According to r²SCAN, zinc-blende tin monocarbide (remark: without LO-TO splitting) has a highest zone-center phonon frequency of 560 cm⁻¹.

According to PET-OMAD-S (machine-learned potential), Sn3GeSi2N8 (Imm2) (remark: without LO-TO splitting) has a highest zone-center phonon frequency of 849 cm⁻¹.

According to SevenNet-l3i5 (machine-learned potential), B2 AlPt (remark: without LO-TO splitting) has a highest zone-center phonon frequency of 195 cm⁻¹.

At the GGA-PBEsol level, NiB (Cmcm) (+1.5% uniaxial strain along [001], other dimensions held) (remark: without LO-TO splitting) shows a highest zone-center phonon frequency of 757 cm⁻¹.

According to GGA-PBEsol, cubic Sr3Ga (Fm-3m) (remark: without LO-TO splitting) has a highest zone-center phonon frequency of 118 cm⁻¹.

At the MACE-MPA-0 (machine-learned potential) level, tetragonal Zr3TiSe8 (I-42m) (remark: without LO-TO splitting) shows a highest zone-center phonon frequency of 239 cm⁻¹.

According to PET-OMat-S (machine-learned potential), orthorhombic Sr2Cu2SiGe (Pmm2) (remark: without LO-TO splitting) has a highest zone-center phonon frequency of 295 cm⁻¹.

According to PET-MAD-S 1.6 (machine-learned potential), trigonal P3Se2S (P-3m1) (remark: without LO-TO splitting) has a highest zone-center phonon frequency of 253 cm⁻¹.

At the GGA-PBE level, Li2SrTa2O7 (I4/mmm) (+2.4% biaxial strain in the (001) plane) (remark: without LO-TO splitting) shows a highest zone-center phonon frequency of 778 cm⁻¹.

According to GGA-PBEsol, K2PtC2 (P-3m1) (+4.5% biaxial strain in the (11-20) plane) (remark: without LO-TO splitting) has a highest zone-center phonon frequency of 1690 cm⁻¹. Experimentally, unstrained K2PtC2 (P-3m1) has a highest zone-centre phonon of 1840 cm⁻¹ (powder, Raman).

At the GGA-PBE level, orthorhombic perovskite potassium metaniobate (-1% uniaxial strain along [100]) (remark: without LO-TO splitting) shows a highest zone-center phonon frequency of 619 cm⁻¹. As measured, unstrained KNbO3 (orthorhombic perovskite, Amm2) has a highest zone-centre phonon of 600 cm⁻¹ (ceramic, 300 K, Raman).

At the PET-OMAD-S+D3(BJ) (machine-learned potential) level, hexagonal Al2SeS (P-6m2) (remark: without LO-TO splitting) shows a highest zone-center phonon frequency of 469 cm⁻¹.

At the r²SCAN level, trigonal GaAlNP (P3m1) (remark: without LO-TO splitting) shows a highest zone-center phonon frequency of 712 cm⁻¹.

At the MACE-MPA-0 (machine-learned potential) level, tetragonal SrAl2SnO6 (P4/mmm) (remark: without LO-TO splitting) shows a highest zone-center phonon frequency of 710 cm⁻¹.

At the Tersoff (force field) level, GeSi2 (I-4m2) (+1% biaxial strain in the (001) plane, other dimensions held) (remark: without LO-TO splitting) shows a highest zone-center phonon frequency of 500 cm⁻¹.

According to LDA, cubic GeSi7 (P-43m) (-2.25% biaxial strain in the (001) plane) (remark: without LO-TO splitting) has a highest zone-center phonon frequency of 518 cm⁻¹.

According to MACE-MPA-0 (machine-learned potential), orthorhombic Ta3CP2 (Amm2) (remark: doubtful: it relaxed to a cell whose proportions differ from the given one's by over 8%; without LO-TO splitting) has a highest zone-center phonon frequency of 482 cm⁻¹.

According to PET-OMat-S (machine-learned potential), rhombohedral Pb2Cd2SnTe5 (R3m) (remark: without LO-TO splitting) has a highest zone-center phonon frequency of 127 cm⁻¹.

At the GGA-PBEsol level, rock-salt NaCl (remark: without LO-TO splitting) shows a highest zone-center phonon frequency of 167 cm⁻¹. Measurements on NaCl (Fm-3m) find a highest zone-centre phonon of 164 cm⁻¹ (film, far-infrared transmission).

According to bond-order (force field), wurtzite CdSe (P63mc) (+0.8% biaxial strain in the (0001) plane) (remark: without LO-TO splitting) has a highest zone-center phonon frequency of 225 cm⁻¹.

At the SevenNet-l3i5 (machine-learned potential) level, orthorhombic TiVSiGe (Pmm2) (remark: doubtful: it relaxed to a cell whose proportions differ from the given one's by over 8%; without LO-TO splitting) shows a highest zone-center phonon frequency of 393 cm⁻¹.

At the PET-OMat-S (machine-learned potential) level, trigonal WSnC2 (P3m1) (remark: without LO-TO splitting) shows a highest zone-center phonon frequency of 687 cm⁻¹.

At the PET-OMAD-S (machine-learned potential) level, hexagonal Hf3N2S3 (P-62m) (remark: without LO-TO splitting) shows a highest zone-center phonon frequency of 462 cm⁻¹.

According to SevenNet-0 (machine-learned potential), trigonal Zn2SeTe (P3m1) (remark: without LO-TO splitting) has a highest zone-center phonon frequency of 185 cm⁻¹.

According to GGA-PBEsol, perovskite barium zirconium trisulfide (Pnma) (+1% biaxial strain in the (100) plane) (remark: without LO-TO splitting) has a highest zone-center phonon frequency of 360 cm⁻¹.

According to r²SCAN, Ga3NAs2 (I-4m2) (remark: without LO-TO splitting) has a highest zone-center phonon frequency of 452 cm⁻¹.

According to GGA-PBE, tetragonal RuNi (P4/mmm) (on the lattice of RuIr) (remark: without LO-TO splitting) has a highest zone-center phonon frequency of 151 cm⁻¹.

According to GGA-PBEsol, cubic CuZnAs (F-43m) (remark: without LO-TO splitting) has a highest zone-center phonon frequency of 166 cm⁻¹.

At the SevenNet-l3i5 (machine-learned potential) level, tetragonal CaMnF4 (I4/mcm) (-1.2% biaxial strain in the (001) plane) (remark: without LO-TO splitting) shows a highest zone-center phonon frequency of 407 cm⁻¹.

According to GFN1-xTB (tight binding), wurtzite copper monochloride (+1% biaxial strain in the (0001) plane, other dimensions held) (remark: without LO-TO splitting) has a highest zone-center phonon frequency of 248 cm⁻¹. Measurements on unstrained CuCl (F-43m) find a highest zone-centre phonon of 166 cm⁻¹ (4.2 K, inelastic neutron scattering).

According to MACE-MPA-0 (machine-learned potential), orthorhombic TaAlB4 (Pmmm) (remark: without LO-TO splitting) has a highest zone-center phonon frequency of 815 cm⁻¹.

According to GGA-PBEsol, tetragonal RuCoAl2 (P4/mmm) (-2.4% biaxial strain in the (001) plane, other dimensions held) (remark: without LO-TO splitting) has a highest zone-center phonon frequency of 410 cm⁻¹.